compound & space group & method & V/N [A^3/atom] & experimental value \\
\hline
Mg2CdGa & I4/mcm & r²SCAN & 20.5 & - \\
ScNiAs & F$\bar{4}$3m & r²SCAN & 16.2 & - \\
Sn20Te9S30Cl20 & P1 & r2SCAN+rVV10 & 28.3 & - \\
ScReB$_{4}$ & Pbam & r²SCAN & 9.7 & - \\
hexagonal CdSe & - & HSEsol & 28.0 & volume = 28.05 Å³/atom (diffraction) \\
Lu$_{2}$AsTe & R$\bar{3}$m & r2SCAN+rVV10 & 24.7 & - \\
RbLi3Lu2O5 & Cmcm & HSE & 12.7 & - \\
CdBiSb & P1 & r2SCAN+rVV10 & 29.0 & - \\
CdAlSiAs$_{3}$ & C222$_{1}$ & HSEsol & 23.0 & - \\
KSbO$_{2}$ & Pbcm & r2SCAN+rVV10 & 19.9 & - \\
hexagonal La$_{2}$O$_{3}$ & - & HSE & 16.3 & La2O3 (Ia-3): volume = 18.62 Å³/atom (diffraction) \\
Cs$_{4}$Sc$_{2}$S$_{5}$ & P$\bar{1}$ & r²SCAN & 36.9 & - \\
Y$_{3}$AlB & Pm$\bar{3}$m & r²SCAN & 25.2 & - \\
CdSiP2 & I-42d & r²SCAN & 21.2 & - \\
Nb2O3F3 & R-3m & r2SCAN+rVV10 & 15.5 & - \\
ZnO & P6$_{3}$mc & r²SCAN & 11.8 & - \\
Y$_{3}$In$_{2}$Te$_{6}$ & R$\bar{3}$m & vdW-DF-cx & 32.6 & - \\
Sr$_{2}$RhVO$_{6}$ & I4/m & r2SCAN+U & 11.6 & - \\
NbTeSe & Imm2 & GGA-PBEsol & 25.8 & - \\
Cs$_{2}$GeH$_{3}$ & P3m1 & r²SCAN & 40.6 & - \\
Zr(SeO$_{3}$)$_{2}$ & P2$_{1}$ & r2SCAN+rVV10 & 15.0 & - \\
Bi2VTe4 & R-3m & r2SCAN+rVV10 & 31.6 & - \\
TiAg$_{2}$ & P6/mmm & optB86b-vdW & 16.8 & - \\
Li$_{6}$La$_{3}$Bi$_{3}$Te$_{4}$O$_{24}$ & I4$_{1}$32 & r²SCAN & 12.7 & - \\